Calculated properties

crystal  symmetry  system  method  remark  result  experiment
Cs2CaCd2Te4  #12  neutral native Cd interstitial (Cd_i), simulation box of 36 atoms  HSE  -  calculated largest energy gap near the Fermi level 1.543 eV; calculated energy gap between occupied and unoccupied states 1.543 eV  -
nickel orthosilicate spinel  -  substitutional Au impurity at the Ni site (Au_Ni), site fraction 1/16  r²SCAN  -  calculated largest energy gap near the Fermi level 1.438 eV; calculated energy gap between occupied and unoccupied states 0.000 eV  -
InCrBF6  #1  substitutional O impurity at the F site (O_F) (site 4 of 6), dopant: O, 16.7%  r2SCAN+rVV10  -  calculated largest energy gap near the Fermi level 1.657 eV; calculated energy gap between occupied and unoccupied states 1.657 eV  -
BaAg2SiSTe3  #1  substitutional Bi impurity at the Te site (Bi_Te) (site 3 of 3), dopant: Bi, 5.56%  GGA-PBEsol  -  calculated largest energy gap near the Fermi level 0.371 eV; calculated energy gap between occupied and unoccupied states 0.000 eV  -
CdHg2S3  #119  neutral Hg antisite on the S site (Hg_S) (next to 4 Hg), simulation box of 30 atoms  MS-B86bl  -  calculated largest energy gap near the Fermi level 0.832 eV; calculated energy gap between occupied and unoccupied states 0.000 eV  -
hafnium pyrovanadate  #205  substitutional In impurity at the vanadium site (In_V), site fraction 1/8  r2SCAN+D3(BJ)-ATM  -  calculated largest energy gap near the Fermi level 2.202 eV; calculated energy gap between occupied and unoccupied states 0.251 eV  -
Ni2Mo3O8  P63mc  Sb substituting for Ni (6-fold site), 1 in 4  HSE  doubtful: the cells may differ in a second way, such as a distortion that only some of them made, so their differences needn't come from the stated change  calculated largest energy gap near the Fermi level 0.860 eV; calculated energy gap between occupied and unoccupied states 0.860 eV; max. atomic spin moment ms 1.717 μ_B  undoped Ni2Mo3O8 (polar hexagonal A2Mo3O8 (kamiokite type), P63mc): band gap 1.7 eV (single crystal, optical transmittance)
RbBe2F5  #5  substitutional Cs impurity at the Rb site (Cs_Rb), dopant: Cs, 12.5%  HSE  -  calculated largest energy gap near the Fermi level 9.272 eV; calculated energy gap between occupied and unoccupied states 9.272 eV  -